Computed values

- BaThO3 in Imma: PBE0 mean atomic volume 18.2 Å³/atom; vs measured: BaThO3 (Pm-3m): volume 17.98 Å³/atom (diffraction)
- monoclinic KAgHg(CN)3 in No. 12: r2SCAN+rVV10 mean atomic volume 18.6 Å³/atom
- Na2CaTi2O5 in C2/m: DFT (r2SCAN) E_f -2.77 eV/atom
- cubic Ba2CoUO6 in No. 225: r2SCAN+U calculated density 7.50 g/cm3, energy relative to the most stable decomposition products -20 meV per atom
- Rb3Cu3As2 in R-3m: hybrid DFT (HSE06) calculated smallest direct gap 2.07 eV, calculated density 4.42 g/cm3, energy relative to the most stable decomposition products -49 meV per atom
- MgCoSe2 in P-4m2: DFT (r2SCAN) E_f -0.86 eV/atom
- N2SeS2O2 in C2/c: r2SCAN+D4 E_latt 88.1 kJ/mol
- monoclinic Cs3NiO4 in No. 11: r2SCAN+rVV10 net spin moment 0.00 μB per atom